Simulation summary

crystal; symmetry; case; functional; remark; calculated band gap [eV]; measured
NaSb; P21/c, #14; at the r2SCAN+rVV10 geometry; HLE17; -; 0.7; band gap = 0.82 eV
Ba2InSbSe5; Cmc21, #36; -; HSE06+D3; -; 1.5; band gap = 1.92 eV (powder)
spinel cadmium chromite; -; -; revPBE; -; 1.4; -
Pb5S2I6; C2/m, #12; at the r2SCAN+rVV10 geometry; evGW0; -; 2.9; optical gap = 2.0 eV (single crystal, 298 K, approximate value, reflectance)
Bi12GeO20; I23, #197; -; HSE06, corrected for spin-orbit coupling; -; 3.4; optical gap = 3.0 eV (absorption edge, approximate)
zinc blende beryllium sulfide; F-43m, #216; at the r2SCAN geometry; PBE0; -; 4.8; band gap = 5.5 eV
Cs2HgCl4 (cesium tetrachloromercurate); Pnma, #62; -; optB86b-vdW; -; 2.8; -
cubic ruthenium diselenide; -; at the r2SCAN geometry; CAM-B3LYP; -; 4.0; band gap = 0.9 eV
ferberite (iron tungstate); -; -; r2SCAN; -; 0.3; -
BaMn2As2; I4/mmm; on the r2SCAN structure; GLLB-SC; -; 1.3; band gap = 0.86 eV (single crystal, infrared transmission)
Tl2Te; C2/c; -; B3LYP; it relaxed far from the starting structure; 1.7; -
PbVO2(SeO3)F; Pbca, #61; -; r²SCAN+D3; -; 2.9; PbVO2(SeO3)F (orthorhombic): band gap = 2.69 eV
zinc blende copper(I) bromide; -; at the r2SCAN geometry; GLLB-SC; -; 2.1; band gap = 3.07 eV (1.6 K)
rock salt calcium telluride; -; -; rVV10; -; 1.5; optical gap = 4.1 eV
full-Heusler Ru2TiGe; -; -; LAK; -; 0.2; -
livingstonite HgSb4S8; -; -; HSE06; -; 2.2; band gap = 1.68 eV
InN (indium nitride); -; -; MS2; -; 0.0; band gap = 0.7 eV (photoluminescence)
Cs3Bi2I6Cl3; P-3m1, #164; at the r2SCAN+rVV10 geometry; QSGW with the vertex; -; 3.7; optical gap = 2.07 eV
CdI2-type VCl2; P-3m1; -; PBE; -; 1.5; -
Pb3O4 (lead(II,IV) oxide); P42/mbc, #135; -; BEEF-vdW; -; 1.1; band gap = 2.25 eV (red lead)
Ba3Er2P4S16; Pbcn, #60; at the r2SCAN geometry; HISS; 4f levels left out; 3.9; -
GaN (gallium nitride); -; at the r2SCAN geometry; mBJ; -; 3.1; band gap = 3.45 eV (298 K, direct)
TiBr2 (titanium dibromide); P-3m1, #164; -; r²SCAN0; -; 4.0; -
spinel MnFe2O4; Fd-3m; -; HSEsol; -; 1.5; MnFe2O4 (Fd-3m): optical gap = 1.5 eV (nanostructure, 6 nm, diffuse reflectance)